Computed values

[DFT (PBEsol)] hcp Cd in P63/mmc (remark: without LO-TO splitting): highest phonon wavenumber at q = 0 (without LO–TO splitting) = 104 cm^-1
[DFT (PBEsol)] marcasite-type FeSe2 in Pnnm, -1% uniaxial strain along [001]: E_strain = 1.135 meV atom⁻¹, σ (uniaxial, tension positive) = -2.211 GPa
[DFT (PBEsol)] WNbGeSi3 in P4mm: enthalpy of formation = -0.4 eV per atom
[DFT (r2SCAN)] WPtGe2 in Fm-3m: mean atomic volume = 15 A^3/atom
[DFT (PBE)] A15 V3Sn in Pm-3n: lowest q = 0 optical phonon frequency ν_opt (minus sign if imaginary) = 86.52 cm^-1
[DFT (PBEsol)] wurtzite AlN in P63mc, +2% biaxial strain in the (0001) plane: conduction-band effective mass = 0.29 m₀
[DFT (r2SCAN)] NaLi2P in Fm-3m: lowest q = 0 optical phonon frequency ν_opt (minus sign if imaginary) = 188.5 cm^-1
[AM05] L12 LaPd3, -3.6% biaxial strain in the (001) plane: lowest q = 0 optical phonon frequency ν_opt (minus sign if imaginary) = 96.42 cm^-1
[DFT (LDA)] wurtzite ZnS: mean atomic volume = 18 A^3/atom [expt.: volume 19.81 Å³/atom (diffraction)]
[MACE-MPA-0 (machine-learned potential)] ScGaAl2N4 in P-42m: lowest q = 0 optical phonon frequency ν_opt (minus sign if imaginary) = 194.2 cm^-1
[PET-MAD-S 1.6 (machine-learned potential)] Al3Sb2As in I-4m2: mean atomic volume = 27 A^3/atom
[PET-OMAD-S (machine-learned potential)] HfSnTe4 in I-4 (remark: without LO-TO splitting): highest phonon wavenumber at q = 0 (without LO–TO splitting) = 193 cm^-1